Simulation summary

According to r2SCAN, Cd3SSeTe [#44] (on the lattice of Hg3SSeTe) has a hole mass (harmonic mean over directions) of 0.242 m_e.
According to PBE, GaCaGeH [#156] (+1% biaxial strain in the (0001) plane) has a mean electron mass of 0.21 m_e.
At the r2SCAN level, Sn2CrIn6O9 [#225] shows a largest spin moment on one atom of 3.890 μB.
At the MACE-MPA-0 (machine-learned potential) level, TaMoN2 [#194] shows a volume of 10.4 Å³/atom.
According to HSE03, a sheet of AsSbS3 (remark: doubtful) has an ionization energy of 5.90 eV.
According to RPBE, ZrHfSr2O6 [#123] (at 2.5 GPa) has a calculated smallest direct gap of 3.804 eV.
At the LDA level, CoPd [Pm-3m] shows a density of states within about 0.2 eV of the Fermi level of 1.629 states/eV per atom, a mean Fermi velocity of 2.375 10⁵ m/s, a spin polarisation near the Fermi level of -83.24 % and a largest spin moment on one atom of 1.835 μB. When CoPd (phase not stated) is measured, the ordered moment is 1.97 μB (for Co, neutron diffraction).
According to MACE-MPA-0+D3(BJ) (machine-learned potential), SnSiO4 [#5] has a volume of 17.7 Å³/atom.
At the SCAN level, theta-tantalum nitride [#187] (-3% biaxial strain in the (0001) plane) shows a volume of 10.2 Å³/atom. When unstrained TaN (P-6m2) is measured, the volume is 10.78 Å³/atom (diffraction).
At the PBEsol level, scandium aluminate [#161] (+1.6% biaxial strain in the (0001) plane) shows a calculated band gap of 4.56 eV.
At the HSE06@PBE level, silica [#180] (-1% biaxial strain in the (0001) plane) shows a calculated band gap of 7.40 eV. In the lab, SiO2 (P3221) shows an optical gap of 8.5 eV (the onset of absorption, not the exciton's peak, at 80 K, by optical absorption, on a single crystal).
At the rigid-ion Morse (force field) level, Li8GeO6 [#148] shows a shear modulus (Hill average) of 41.32 GPa, a Young's modulus (Hill average) of 113.1 GPa, an elastic constant C11 of 187.8 GPa, an elastic constant C12 of 130.0 GPa, an elastic constant C13 of 96.93 GPa and an elastic constant C33 of 272.2 GPa.
According to PBE, Cu6SbAsS8 [#6] (-1.2% biaxial strain in the (100) plane) has a lattice constant a of 6.299 Å, a lattice constant b of 7.466 Å, a lattice constant c of 6.470 Å, a density of 4.553 g/cm³, a mean distance to the nearest neighbour of 2.295 Å and a shortest distance from Cu to its first shell of neighbours of 2.275 Å.
According to PBE, InSc3N4 [#221] (-1.6% biaxial strain in the (001) plane) (remark: without LO-TO splitting) has a top optical phonon of 551 cm-1.
According to PET-OMAD-S (machine-learned potential), GaY5N6 [#187] has a volume of 16.0 Å³/atom.
At the PBE level, rhombohedral BaTiO3 [R3m] (+3% biaxial strain in the (0001) plane) shows a lowest optical phonon at the zone centre (negative if imaginary) of 124.7 cm⁻¹, a mean electronic relative permittivity of 5.199, a long-wavelength refractive index (mean over directions) of 2.280 and a birefringence (extraordinary less ordinary index) of -0.207. In experiments on unstrained BaTiO3 (P4mm), the electronic permittivity is 5.8 (square of refractive index) and the size of the birefringence is 0.064 (single crystal, at 600 nm). In experiments on unstrained BaTiO3 (perovskite, P4mm), the refractive index is 2.4.